First-principles data

Formula, Symmetry, System, experimental value, Functional, Remark, Computed Eg [eV]
MgCdZn2Te4, No. 6, "-2.25% biaxial strain in the (001) plane, other dimensions held", -, DFT (PBE), -, 1.25
Sr2TiNbO6, P4/mmm, -1.2% biaxial strain in the (110) plane, -, WC, -, 0.00
CdMg4STe4, No. 44, -, -, PBE+D3(BJ), -, 1.61
ZrTe2, No. 141, on the lattice of SnTe2, -, DFT (PBE), -, 0.00
Mg4Se3S, No. 221, +1.2% shear strain between [001] and [110], -, GW (G₀W₀@PBE), -, 2.92
SrMnF4, I4/mcm, -, -, DFT (PBE), -, 1.86
LaZn2, No. 191, at 1 GPa, -, PW91, -, 0.00
B20 RuGe, P213, +1% biaxial strain in the (111) plane, "unstrained RuGe (B20 cubic, P213): band gap = 0.15 eV (ceramic, electrical resistivity)", hybrid DFT (HSE06), "doubtful: the step to a band edge, which was taken from another method's bands, may not hold here", 0.58
MoS2, -, "two-dimensional structure, on the lattice of MoSe2", -, hybrid DFT (HSE06), -, 1.43
BaSb2Te4, -, two-dimensional structure, -, rVV10, -, 0.77
InGaAlN3, No. 8, "-1.5% biaxial strain in the (001) plane, other dimensions held", -, PBE0@PBE, -, 3.26
C, Fd-3m, "+4.5% uniaxial strain along [001], other dimensions held", "unstrained C (diamond, Fd-3m): band gap = 5.33 eV", PBEsol0, -, 5.76
Ga2Al4NAs5, No. 156, -, -, DFT (r2SCAN), -, 0.16
δ′-NbN, No. 194, +3% biaxial strain in the (0001) plane, "unstrained NbN (phase not stated): band gap = 0 eV (a metal, no gap)", rSCAN, -, 0.00
K4Na4SiGe3As8, No. 5, -, -, PBEsol+D3, "doubtful: the k-points may have missed a band edge, or a crossing of bands", 0.69
Pb3ZrRu2O9, No. 65, -, -, hybrid DFT (HSE06), -, 0.00
ZrSSe, No. 156, -, "ZrSSe (P-3m1): band gap = 1.46 eV (single crystal, n-type, approximate)", PBE0@PBE, -, 1.94
AlB2N3, Cmcm, -, -, r2SCAN+rVV10, -, 3.09
Al4PAs3, No. 25, "+3% biaxial strain in the (001) plane, other dimensions held", -, HSE06@PBE, -, 2.01
pyrochlore Pb2Ta2O7, No. 227, at 6 GPa, -, hybrid DFT (HSE06), -, 2.47
SiO2, No. 182, -1.2% biaxial strain in the (0001) plane, unstrained SiO2 (phase not stated): band gap = 9.0 eV (indirect), revPBE, -, 6.38
trigonal Te, -, -, band gap = 0.33 eV (298 K), HSE06@PBE, -, 0.53
ZrTiO4, No. 119, -, "ZrTiO4 (alloy, Pbcn): band gap = 3.65 eV (diffuse reflectance at room temperature)", DFT (PBEsol), -, 2.27
W4S7Se, No. 6, -, -, GLLB-SC, -, 1.33
YIn2N3, C2/c, -4.5% biaxial strain in the (001) plane, -, DFT (r2SCAN), -, 1.65
ZnO, -, "+1% uniaxial strain along [0001], other dimensions held", unstrained ZnO (P63mc): band gap = 3.2 eV (bulk), SCAN, -, 1.06
YSc2Ga2N5, R3m, -, -, DFT-LDA, -, 0.79
NaTl-type LiCd, -, -, -, DFT (PBE), -, 0.00
In2BiF, No. 129, "-2.4% biaxial strain in the (001) plane, other dimensions held", -, DFT-LDA, -, 0.00
15R-SiC, R3m, +1% uniaxial strain along [0001], "unstrained SiC (15R, R3m): band gap = 3.02 eV (0 K)", DFT (r2SCAN), -, 2.29
NbW2IrO8, No. 65, +3.38% shear strain between [100] and [010], -, DFT (PBE), -, 0.00
BN, No. 42, -1.2% uniaxial strain along [100], "unstrained BN (h-BN, P63/mmc): band gap = 6.1 eV", LDA (VWN), -, 3.18